Computed values

According to SevenNet-l3i5 (machine-learned potential), Ba$_3$MgP$_2$O [P4/mmm, #123] has an average volume per atom of 32.7 Å³/atom.

At the WC level, Y$_4$Se$_3$ [R$\bar{3}$m, #166] shows an average volume per atom of 25.1 Å³/atom.

At the PW91 level, AgCuNiSn [F$\bar{4}$3m, #216] (+1.5% biaxial strain parallel to (001)) shows an average volume per atom of 15.5 Å³/atom.

At the PET-OMat-S (machine-learned potential) level, Sc2YAlN4 [Cm] shows an incompressibility of 167 GPa.

At the PBEsol level, CoPdNi$_2$ [Pmm2, #25] (-2.4% biaxial strain parallel to (010)) (remark: doubtful) shows an E$_{strain}$ of 17.75 meV/atom.

According to PBEsol, BaSnO$_2$F$_2$ [R3m, #160] (remark: doubtful: it includes the strain energy of another functional's geometry) has a ΔE$_f$ of -2.42 eV/atom.

According to PBE, Ag$_3$Cu$_9$Sn$_4$ [Pm, #6] (uniaxial [001] strain of +3%) has an average volume per atom of 16.0 Å³/atom.

According to GLLB-SC, GaAlO$_3$ [Cm, #8] has a calculated smallest direct gap of 5.974 eV. In experiments on GaAlO3 (alloy, R-3c), the band gap is 6.45 eV (film, XPS energy-loss onset).

At the PBE level, a 2D sheet of WTiSe$_4$ shows an average DOS within approximately ±0.2 eV of the Fermi level of 0.527 states/eV per atom.

At the WC level, YIn2N3 [Immm] shows a conduction-band effective mass of 0.09 mₑ.

At the HSE06 level, a 2D sheet of BiVBr$_6$ (uniaxial strain of +3% parallel to the shortest primitive vector) shows a net spin moment of 0.25 μB per atom.

At the PBEsol level, CaSnHf$_2$O$_6$ [Amm2, #38] shows an average volume per atom of 13.4 Å³/atom.

According to r²SCAN, ordered In$_{0.5}$Al$_{0.5}$P [P3m1, #156] has a ρ of 3.682 g/cc, an average nearest-neighbour interatomic distance of 2.415 Å, an a-axis length of 4.007 Å, a c-axis lattice parameter of 6.609 Å and a ⟨d$_{NN}$⟩ (P site, 4-fold coordination) of 2.464 Å.

At the TPSS level, La$_4$Ti$_3$O$_{12}$ [R$\bar{3}$, #148] shows a calculated band gap of 3.08 eV. In experiments on it, the band gap is 3.95 eV (powder, diffuse reflectance onset).

At the PBE level, rock-salt TiN [Fm-3m] shows a total DOS at the Fermi energy of 0.411 states/eV per atom and an average electron speed at the Fermi level of 7.290 10⁵ m/s.

According to HSE06@PBE, GeHf$_2$O$_6$ [C2, #5] (+2.4% biaxial strain parallel to (100)) has a calculated band gap of 5.95 eV.